{"formula": "lithium borocarbide (LiBC)", "sg": "No. 109", "case": "(110) surface plane", "xc": "DFT (r2SCAN)", "work function [eV]": 2.59}
{"formula": "Heusler Co2MnSb", "sg": "Fm-3m", "case": "(210) surface", "xc": "DFT (r2SCAN)", "work function [eV]": 4.12}
{"formula": "FePt2Cu", "sg": "No. 139", "case": "(213) surface plane", "xc": "DFT (r2SCAN)", "work function [eV]": 4.76}
{"formula": "ZnPt3O4", "sg": "Cmmm", "case": "(010) surface", "xc": "DFT (r2SCAN)", "work function [eV]": 4.89}
{"formula": "WMn2B4", "sg": "No. 71", "case": "(015) surface plane", "xc": "DFT (r2SCAN)", "work function [eV]": 4.54}
{"formula": "Y2NiIr", "sg": "No. 11", "case": "(100) surface plane, non-spin-polarized", "xc": "DFT (r2SCAN)", "work function [eV]": 2.79}
{"formula": "kagome iron germanide", "case": "(0001) surface plane", "xc": "DFT (r2SCAN)", "work function [eV]": 5.05}
{"formula": "Ba122 (BaFe2As2)", "sg": "No. 139", "case": "(103) surface plane", "xc": "DFT (r2SCAN)", "work function [eV]": 3.55, "observed": "BaFe2As2 (122-type iron arsenide, I4/mmm): work function = 1.8 eV ((001) face, photoemission spectroscopy)"}
{"formula": "Zr3Ag2B4", "sg": "No. 166", "case": "(0001) surface plane", "xc": "DFT (r2SCAN)", "work function [eV]": 3.41}
{"formula": "D019 Fe3Ga", "sg": "No. 194", "case": "(10-10) surface plane", "xc": "DFT (r2SCAN)", "work function [eV]": 4.63}
{"formula": "SrTa2H7", "sg": "No. 109", "case": "(100) surface plane", "xc": "DFT (r2SCAN)", "work function [eV]": 3.60}
{"formula": "MnCoB", "sg": "No. 62", "case": "(103) surface plane", "xc": "DFT (r2SCAN)", "work function [eV]": 4.23}
{"formula": "bismuth antimonide (BiSb)", "sg": "No. 51", "case": "(012) surface plane", "xc": "r2SCAN+D4", "work function [eV]": 4.26}
{"formula": "Nb6BiSb", "sg": "Fmmm", "case": "(100) surface", "xc": "DFT (r2SCAN)", "work function [eV]": 3.78}
{"formula": "CeY2Fe9", "sg": "No. 166", "case": "(0001) surface plane", "xc": "DFT (r2SCAN)", "work function [eV]": 2.85}
{"formula": "ε-FeSi-type nickel monosilicide", "case": "(100) surface plane, non-spin-polarized", "xc": "DFT (r2SCAN)", "work function [eV]": 4.74, "observed": "NiSi (Pnma): work function = 4.82 eV"}
{"formula": "Ga8BiAs6N", "sg": "F-43m", "case": "(110) surface", "xc": "DFT (r2SCAN)", "work function [eV]": 4.72}
{"formula": "Zr2Nb4Mn7", "sg": "R-3m", "case": "(01-15) surface", "xc": "DFT (r2SCAN)", "work function [eV]": 3.74}
{"formula": "ordered Cs2SbI0.5Br0.5Cl5", "sg": "No. 65", "case": "(112) surface plane, same orientation, cut at a different position", "xc": "DFT (r2SCAN)", "work function [eV]": 4.48}
{"formula": "ZrFeCo4Al2", "sg": "No. 141", "case": "(110) surface plane", "xc": "DFT (r2SCAN)", "work function [eV]": 4.40}
{"formula": "MnFeSi2", "sg": "No. 4", "case": "(10-1) surface plane", "xc": "DFT (r2SCAN)", "work function [eV]": 4.98}
{"formula": "Mn2NbAl", "sg": "No. 225", "case": "(210) surface plane", "xc": "DFT (r2SCAN)", "work function [eV]": 3.98}
{"formula": "In2Ge2Te", "sg": "No. 141", "case": "(102) surface plane", "xc": "r2SCAN+rVV10", "work function [eV]": 4.62}
{"formula": "Ca6CoPd8Si3", "sg": "C2/m", "case": "(001) surface, no spin", "xc": "DFT-PBEsol", "work function [eV]": 2.78}